DFT results

orthorhombic RhSn2 (space group Cmce, orthorhombic), uniaxial strain ∥ [100]: -2% by HSE12 => mean atomic volume 19.9 A^3/atom; vs experimental value: unstrained RhSn2 (I4/mcm): volume = 19.25 Å³/atom (diffraction)
monoclinic TaSi6CGe6 (space group Cm, monoclinic) by DFT-PBEsol => formation energy from the elements 0.33 eV atom⁻¹
rhombohedral Mg2Hg2SSe3 (space group R3m, rhombohedral), uniaxial strain ∥ [1-100]: +0.75% by DFT-r2SCAN => mean atomic volume 27.0 A^3/atom
rhombohedral InGaZnO4 (IGZO) (space group R3m, rhombohedral), (11-20) plane strained biaxially by -3% by DFT-r2SCAN => lattice strain Δd/d0 of the (11-20) planes 3.474 %